DFT results

* MnPtCo₆ (No. 123), sheared by +2.25% between the [001] and [100] axes: GGA-PBEsol (remark: not the ground state) mean distance to the nearest neighbour 2.461 Å, shortest distance from Mn to its first shell of neighbours 2.443 Å, longest distance from Mn to its first shell of neighbours 2.513 Å
* SrAsNO₂ (No. 140), cell parameters taken from SrSbNO₂: r²SCAN (remark: doubtful) density of states within about 0.4 eV of the Fermi level 0.389 states/eV per atom
* MnP-type FeP (Pnma), +3% biaxial strain in the (001) plane: GGA-PBEsol lattice constant a 5.252 Å, lattice constant b 3.095 Å, lattice constant c 5.598 Å, density 6.337 g/cm³, mean distance to the nearest neighbour 2.222 Å, shortest distance from P to its first shell of neighbours 2.222 Å [lab value: FeP (orthorhombic MnP-type, Pnma): a = 5.197, b = 3.099, c = 5.794 Å (300 K, Pnma setting, diffraction, on the paper's own axes); unstrained FeP (orthorhombic, Pnma): density = 6.07 g/cm³]
* LaIr₃ (No. 166): vdW-DF-cx density of states within about 0.4 eV of the Fermi level 0.893 states/eV per atom
* coesite (SiO₂): B3LYP computed band gap 7.82 eV [lab value: SiO2 (amorphous, fused silica): band gap = 9.0 eV (298 K)]
* Mo₂Co₂NiSi₄ (No. 156), biaxially strained by +3% in the (0001) plane: GGA-PBEsol lattice constant a 3.858 Å, lattice constant c 9.631 Å, density 6.429 g/cm³, mean distance to the nearest neighbour 2.325 Å, shortest distance from Si to its first shell of neighbours 2.257 Å, longest distance from Si to its first shell of neighbours 2.749 Å
* TiCo₂NiSi₂ (No. 26): PET-OMat-S (machine-learned potential) shear modulus (Hill average) 64.98 GPa, Young's modulus (Hill average) 171.0 GPa, Poisson's ratio (Hill average) 0.316, longitudinal speed of sound in a polycrystal 6.086 km/s, transverse speed of sound in a polycrystal 3.158 km/s, elastic Debye temperature 460.7 K
* Mo₄SSe₇ (No. 156), biaxially strained by +1.6% in the (0001) plane: optB88-vdW computed band gap 0.38 eV
* HfSSe (No. 156): rev-vdW-DF2 volume 23.6 Å³ per atom
* B₅N₂P₂As (No. 8): MACE-MPA-0 (machine-learned potential) volume 9.8 Å³ per atom
* Cs2RbAsBr6 (Fm-3m): GGA-PBEsol computed smallest direct gap 2.850 eV
* CsGeI₂Br (No. 47), under 1 GPa pressure: HSEsol computed smallest direct gap 2.285 eV